Q: What does WC give for RbAgO [#139]?
A: The cell volume per atom is 23.9 A^3/atom.
When it is measured, the volume is 23.74 Å³/atom (diffraction).

Q: What does DFT-LDA give for orthorhombic ZnSiN₂ [#33] (-1% uniaxial strain along [001])?
A: The cell volume per atom is 10.0 A^3/atom.